First-principles data

With r2SCAN, we obtain for Y2Ni4InSi3 (space group P-4m2, no. 115) a volume per atom of 15.7 Å3/atom.

With r2SCAN, we obtain for ZrV2Fe9 (space group R-3m, no. 166) a volume per atom of 13.3 Å3/atom.

With r2SCAN, we obtain for La3Au2In9 (space group Immm, no. 71) a volume per atom of 25.6 Å3/atom.

With r2SCAN+rVV10, we obtain for C4H5CuN2S3 (space group P2_1/c, no. 14) a volume per atom of 12.2 Å3/atom. Experiment gives C4H5CuN2S3 (P21/c) a volume of 13.02 Å³/atom (293 K, diffraction).

Calculations on Ca2Rh5Ga2Sn (space group P4/mbm) with r2SCAN yield a volume per atom of 17.0 Å3/atom.

With r2SCAN, we obtain for Fr3LiIrO4 (space group C2/c, no. 15) a volume per atom of 21.8 Å3/atom.

Calculations on Li2TlCrBr6 (space group R3) with r2SCAN+U+rVV10 yield a volume per atom of 26.5 Å3/atom.

With r2SCAN, we obtain for Mg2Au3In (space group P4/mmm, no. 123) a volume per atom of 18.4 Å3/atom.

With r2SCAN, we obtain for BaScPt2Al (space group I-4m2, no. 119) a volume per atom of 22.5 Å3/atom.

Calculations on Cr3SBr4Cl3 (space group P3m1, no. 156) with r2SCAN+U+rVV10 yield a volume per atom of 23.4 Å3/atom.

With r2SCAN, we obtain for TiMnFe4 (space group F-43m, no. 216) a volume per atom of 12.9 Å3/atom.

Calculations on Ag7FeF12 (space group R-3) with r2SCAN+U yield a volume per atom of 14.5 Å3/atom.

Calculations on BaCaBiSbO6 (space group P222, no. 16) with r2SCAN yield a volume per atom of 14.8 Å3/atom.

Calculations on Cs3Tl2I2Br5 (space group I4/mmm, no. 139) with r2SCAN+rVV10 yield a volume per atom of 41.3 Å3/atom.

With r2SCAN+rVV10, we obtain for TaSeCl (space group P2_1/m, no. 11) a volume per atom of 22.5 Å3/atom.

With r2SCAN+rVV10, we obtain for Tl6I5Cl (space group C2/m) a volume per atom of 40.0 Å3/atom.

With r2SCAN+rVV10, we obtain for Y6CuTe2 (space group P-62m, no. 189) a volume per atom of 26.8 Å3/atom.

Calculations on Rb3CuO3 (space group P-1, no. 2) with r2SCAN yield a volume per atom of 19.3 Å3/atom.

With r2SCAN, we obtain for SrCa19 (space group P4/mmm, no. 123) a volume per atom of 43.8 Å3/atom.

With r2SCAN, we obtain for Ti2CO (space group R3m, no. 160) a volume per atom of 10.0 Å3/atom.

With r2SCAN+rVV10, we obtain for FrK2As (space group Fm-3m) a volume per atom of 35.6 Å3/atom.

Calculations on Sc2MgRh4Ga (space group R-3m, no. 166) with r2SCAN yield a volume per atom of 15.2 Å3/atom.

With r2SCAN+rVV10, we obtain for C3H20Cl2N2O5Pt (space group P-1, no. 2) a volume per atom of 9.2 Å3/atom. When it is measured, the volume is 9.32 Å³/atom (150 K, diffraction).

With r2SCAN, we obtain for Mg2Pd2Ga (space group Immm, no. 71) a volume per atom of 17.3 Å3/atom.

Calculations on CsLi3Sn4Br12 (space group Im-3, no. 204) with r2SCAN+rVV10 yield a volume per atom of 31.9 Å3/atom.

Calculations on La3Y2 (space group R-3m) with r2SCAN yield a volume per atom of 36.3 Å3/atom.

With r2SCAN, we obtain for Rb2Al2O(BO3)2 (space group P2_1/c, no. 14) a volume per atom of 14.9 Å3/atom. Measurements on it find a volume of 14.91 Å³/atom (293 K, diffraction).

Calculations on CaMg3Ga4 (space group P4/mmm, no. 123) with r2SCAN yield a volume per atom of 19.9 Å3/atom.

Calculations on Y2Ni2Si2C (space group C2/m) with r2SCAN yield a volume per atom of 15.5 Å3/atom.

Calculations on TlMnAuCl6 (space group C2, no. 5) with r2SCAN+U+rVV10 yield a volume per atom of 28.4 Å3/atom.

With r2SCAN+rVV10, we obtain for Bi(SH)S (space group Pnma, no. 62) a volume per atom of 21.0 Å3/atom.

Calculations on SrMnOS (space group Cmc2_1, no. 36) with r2SCAN yield a volume per atom of 20.1 Å3/atom.